Computed values

crystal  space group  system  method  result  measured
Sc2InN3  P-3m1  Si substituting for In, under +3% of biaxial strain in the (0001) plane ({111} on the underlying cubic axes), 1 in 4  SevenNet-0 (machine-learned potential)  substitution energy -0.3 eV  -
WSSe  P-6m2  -  PBE0  theoretical widest gap near the Fermi level 2.113 eV; theoretical gap between filled and empty levels 2.113 eV  WSSe (P3m1): optical gap = 1.89 eV (film, 1 layer, 4 K, reflectance contrast and photoluminescence)
SrLaCuO4  I4mm  -  LDA  lattice constant a 3.783 Å; lattice constant c 12.18 Å; density 6.744 g/cm³; mean distance to the nearest neighbour 2.067 Å; shortest distance between two atoms 1.894 Å  -
NbMoN2  Imm2  -  SevenNet-l3i5 (machine-learned potential)  bulk modulus 286 GPa  -
SrAgAs  P63/mmc  neutral Ag vacancy, 24-atom cell  r2SCAN  mean outward shift of the defect site's first shell of neighbours -0.029 Å; largest shift of a host atom 0.093 Å  -
GaTe (gallium(II) telluride)  -  two-dimensional crystal  PBEsol  electron affinity 3.9 eV  -
Mg3Cd3S3Te2Se(10-10)  P31m  film thickness 19.5 Å  PBE  ionization energy 5.9 eV  -
Ca4SiGe  P4/mmm  (101) surface, 16.4 Å film  PBEsol  surface energy 0.5 J/m2  -